DFT results

Ta₃Co₈Al [R3m, rhombohedral], 15 GPa
functional: DFT (PBE)
volume per atom: 11.8 Å³ per atom

Pb₆C₅Ge [P3m1, trigonal]
functional: optB88-vdW
DOS near E_F (about ±0.4 eV): 0.214 states/eV per atom

V₉CrO₁₅F₅ [Amm2, orthorhombic]
functional: DFT (r2SCAN)
net spin moment: 0.53 μB per atom

Ge2N2O [Cmc21]
functional: DFT (PBEsol)
volume per atom: 13.9 Å³ per atom
observed: volume 13.68 Å³/atom (diffraction)

BaAl₂ZrO₆ [I4̄2m, tetragonal]
functional: revPBE
hole effective mass m_h* harmonically averaged over directions: 0.999 m_e

Zr2V2WRe [C2/m], +4.5% shear strain between [010] and [100]
functional: DFT (PBE)
DOS near E_F (about ±0.2 eV): 0.791 states/eV per atom

cubic HfO2 [Fm-3m]
functional: DFT (PBE)
crystallographic density D_x: 10.66 g cm⁻³
⟨d_NN⟩: 2.200 Å
length of lattice vector a: 5.081 Å
Hf-site bond length averaged over the 8 nearest neighbours: 2.200 Å
observed: density 10.3 g/cm³ (fluorite, high-temperature phase), a = 5.1 Å (CaF2 type (C1))

CoNi₂Cu [P3m1, trigonal]
functional: DFT-LDA
DOS near E_F (about ±0.2 eV): 1.144 states/eV per atom
mean Fermi speed: 2.620 10⁵ m/s
spin polarization near the Fermi level: -68.26 %
largest atomic spin magnetic moment: 1.670 Bohr magnetons